Simulation summary

ordered W<sub>0.5</sub>Mo<sub>0.5</sub>O<sub>2</sub> [P-6m2, no. 187] ((0001) biaxial strain, ε<sub>∥</sub> = +2%) was studied in rev-vdW-DF2, where its cell length a equals 2.881 Å and its c lattice constant equals 9.927 Å.

Sn<sub>Al</sub> (next to 1 C and 3 N) in Al<sub>8</sub>C<sub>3</sub>N<sub>4</sub> [R-3m, no. 166] (1 in every 24 substituted) was studied in DFT (r2SCAN), where its cell length a equals 3.229 Å, its c lattice constant equals 55.55 Å, its ⟨d<sub>NN</sub>⟩ (dopant site, 4-fold coordination) equals 2.111 Å and its relative variation of the volume per atom equals 1.312 %.

In the lab, YB6 (Pm-3m) shows a = 4.1 Å (cubic). Within DFT (r2SCAN), yttrium hexaboride (YB<sub>6</sub>) [Pm-3m, no. 221] is found to have a cell length a of 4.090 Å.

Within DFT (r2SCAN), Cu<sub>Pd</sub> (8-fold site) in BaPd<sub>5</sub> [P6/mmm, no. 191] (1 in every 30 substituted) is found to have a cell length a of 5.541 Å, a c lattice constant of 4.352 Å, a ⟨d<sub>NN</sub>⟩ (dopant site, 8-fold coordination) of 2.661 Å and a relative variation of the volume per atom of -0.435 %.

Within hybrid DFT (HSE06), N substituting for O (site 3 of 4) in SrZrGe2O7 [C2] (1 in 21) is found to have a cell length a of 7.202 Å, a cell length b of 8.960 Å, a c lattice constant of 4.873 Å, an average distance from the dopant atom to the nearest neighboring atom of 1.815 Å and a relative variation of the volume per atom of 0.752 %.

Within DFT (PBEsol), C<sub>N</sub> in manganese gallium nitride (Mn<sub>3</sub>GaN) [R-3m, no. 166] (1 in every 7 substituted) is found to have a cell length a of 5.273 Å, a c lattice constant of 6.456 Å, a ⟨d<sub>NN</sub>⟩ (dopant site, 6-fold coordination) of 1.882 Å and a relative variation of the volume per atom of 0.453 %.

Na<sub>Al</sub> in rhombohedral perovskite lanthanum aluminate (1 in every 8 substituted) was studied in DFT (r2SCAN), where its cell length a equals 5.448 Å, its c lattice constant equals 13.16 Å, its ⟨d<sub>NN</sub>⟩ (dopant site, 6-fold coordination) equals 2.108 Å and its relative variation of the volume per atom equals 3.354 %.

Within DFT (r2SCAN), Cu<sub>4</sub>In<sub>2</sub>MgTi [P4/mmm, no. 123] is found to have a cell length a of 4.428 Å and a c lattice constant of 6.227 Å.

Within DFT (r2SCAN), Ni<sub>12</sub>Y [I4/mmm, no. 139] is found to have a cell length a of 8.139 Å and a c lattice constant of 4.644 Å.

Within DFT (r2SCAN), B substituting for C (next to 6 V) in ZrV3C4 [R-3m] (1 in 16) is found to have a cell length a of 3.054 Å, a c lattice constant of 29.53 Å, a ⟨d<sub>NN</sub>⟩ (dopant site, 6-fold coordination) of 2.172 Å and a relative variation of the volume per atom of 0.642 %.

I<sub>Te</sub> (site 3 of 3) in GeSr<sub>2</sub>Te<sub>4</sub> [Ama2, no. 40] (1 in every 16 substituted) was studied in DFT (r2SCAN), where its cell length a equals 11.36 Å, its cell length b equals 11.36 Å, its c lattice constant equals 7.990 Å, its average distance from the dopant atom to the nearest neighboring atom equals 2.965 Å and its relative variation of the volume per atom equals 1.137 %.

Within DFT (r2SCAN), Pb<sub>5</sub>S<sub>6</sub>Sn [P2/m, no. 10] is found to have a cell length a of 7.289 Å, a cell length b of 4.207 Å, a c lattice constant of 10.31 Å, a density ρ of 7.079 g/cm³, a mean nearest-neighbour (NN) spacing of 2.960 Å and a lattice angle β of the conventional cell of 90.03 degrees.

F<sub>2</sub>HLi [P6<sub>3</sub>/mmc, no. 194] was studied in hybrid DFT (HSE06), where its cell length a equals 2.985 Å and its c lattice constant equals 8.747 Å.

Bi<sub>2</sub>CuKS<sub>4</sub> [P2<sub>1</sub>, no. 4] was studied in DFT (r2SCAN), where its cell length a equals 4.022 Å, its cell length b equals 14.32 Å and its c lattice constant equals 7.197 Å.

Hf2Co2Pt2ZnAl [P-4m2] was studied in DFT (PBEsol), where its cell length a equals 4.391 Å and its c lattice constant equals 6.148 Å.

Br<sub>Cl</sub> (next to 1 V) in Cl<sub>3</sub>FK<sub>2</sub>V [Immm, no. 71] (1 in every 15 substituted) was studied in hybrid DFT (HSE06) (remark: not the ground state), where its cell length a equals 4.162 Å, its cell length b equals 5.010 Å, its c lattice constant equals 16.19 Å, its average distance from the dopant atom to the nearest neighboring atom equals 2.683 Å and its relative variation of the volume per atom equals 0.804 %.

Within hybrid DFT (HSE06), V substituting for Zn in ilmenite-type ZnTiO3 [R-3] (7.14% V) is found to have a cell length a of 5.069 Å, a c lattice constant of 13.92 Å, a ⟨d<sub>NN</sub>⟩ (dopant site, 6-fold coordination) of 2.117 Å and a relative variation of the volume per atom of 0.121 %.

Rb2RuCl4Br2 [I4/mmm] was studied in DFT (r2SCAN), where its cell length a equals 7.192 Å, its c lattice constant equals 10.11 Å, its density ρ equals 3.644 g/cm³, its mean nearest-neighbour (NN) spacing equals 2.652 Å and its shortest interatomic distance equals 2.337 Å.

Mn<sub>Cu</sub> in BCCuY [P4/nmm, no. 129] (1 in every 8 substituted) was studied in DFT (r2SCAN), where its cell length a equals 3.579 Å, its c lattice constant equals 7.872 Å, its ⟨d<sub>NN</sub>⟩ (dopant site, 4-fold coordination) equals 2.027 Å and its relative variation of the volume per atom equals 0.072 %.

In the lab, Cl2H4MnO2 (C2/m) shows a = 7.406, b = 8.803, c = 3.688 Å (298 K, X-ray powder diffraction, on the paper's own axes). Within DFT (r2SCAN), Cl<sub>2</sub>H<sub>4</sub>MnO<sub>2</sub> [C2/m, no. 12] (remark: not the ground state) is found to have a cell length a of 7.341 Å, a cell length b of 8.654 Å and a c lattice constant of 3.686 Å.

Within DFT (r2SCAN), Sr<sub>Mg</sub> in B8 magnesium telluride (1 in every 24 substituted) is found to have a cell length a of 4.225 Å, a c lattice constant of 6.929 Å, a ⟨d<sub>NN</sub>⟩ (dopant site, 6-fold coordination) of 3.166 Å and a relative variation of the volume per atom of 2.008 %.

Fe substituting for Ga in V2GaC [P63/mmc] (1 in 8) was studied in DFT (r2SCAN), where its cell length a equals 2.908 Å, its c lattice constant equals 12.82 Å, its ⟨d<sub>NN</sub>⟩ (dopant site, 12-fold coordination) equals 2.800 Å and its relative variation of the volume per atom equals -0.318 %.

Ag<sub>14</sub>GaSn [Amm2, no. 38] was studied in DFT (r2SCAN), where its cell length a equals 9.435 Å, its cell length b equals 5.861 Å and its c lattice constant equals 10.20 Å.

Within DFT (r2SCAN), Sb<sub>Ti</sub> (12-fold site) in Te<sub>4</sub>Ti<sub>5</sub> [I4/m, no. 87] (1 in every 15 substituted) is found to have a cell length a of 10.38 Å, a c lattice constant of 3.659 Å, a ⟨d<sub>NN</sub>⟩ (dopant site, 12-fold coordination) of 2.991 Å and a relative variation of the volume per atom of 0.974 %.

Cd4Al15GeAs16S4 [R3m] was studied in DFT (r2SCAN), where its cell length a equals 8.075 Å and its c lattice constant equals 49.69 Å.

In4AlAs4Bi [Cm] was studied in DFT (r2SCAN), where its cell length a equals 7.517 Å, its cell length b equals 4.379 Å, its c lattice constant equals 17.94 Å, its density ρ equals 5.648 g/cm³, its mean nearest-neighbour (NN) spacing equals 2.613 Å and its average nearest-neighbor distance around Bi (CN = 4) equals 2.764 Å.

Ti6Ni2N [C2/m] was studied in DFT (r2SCAN), where its cell length a equals 10.18 Å, its cell length b equals 3.006 Å, its c lattice constant equals 8.245 Å, its density ρ equals 5.513 g/cm³, its mean nearest-neighbour (NN) spacing equals 2.234 Å and its lattice angle β of the conventional cell equals 90.94 degrees.

Ag<sub>Hg</sub> in Cd<sub>5</sub>HgS<sub>4</sub>Se<sub>2</sub> [P3m1, no. 156] (1 in every 4 substituted) was studied in DFT (r2SCAN), where its cell length a equals 4.212 Å, its c lattice constant equals 20.67 Å, its ⟨d<sub>NN</sub>⟩ (dopant site, 4-fold coordination) equals 2.550 Å and its relative variation of the volume per atom equals -0.588 %.

Within DFT (PBEsol), Fe substituting for Mn in YMn2Si2 [I4/mmm] (1 in 10) is found to have a cell length a of 3.837 Å, a c lattice constant of 10.23 Å, a ⟨d<sub>NN</sub>⟩ (dopant site, 4-fold coordination) of 2.321 Å and a relative variation of the volume per atom of -0.356 %.

Within DFT (r2SCAN), vanadium replacing indium in CuAl2-type AgIn<sub>2</sub> (1 in every 16 substituted) is found to have a cell length a of 6.852 Å, a c lattice constant of 5.654 Å, a ⟨d<sub>NN</sub>⟩ (dopant site, 15-fold coordination) of 3.301 Å and a relative variation of the volume per atom of -1.663 %.

Within r²SCAN+D3(BJ), In8Te2Se3S3 [Cm] is found to have a cell length a of 17.12 Å, a cell length b of 4.050 Å, a c lattice constant of 13.97 Å, a density ρ of 5.203 g/cm³, a mean nearest-neighbour (NN) spacing of 2.628 Å and a lattice angle β of the conventional cell of 96.76 degrees.

Ag<sub>11</sub>AlAuSn<sub>3</sub> [P4/mmm, no. 123] was studied in DFT (r2SCAN), where its cell length a equals 4.159 Å and its c lattice constant equals 16.90 Å.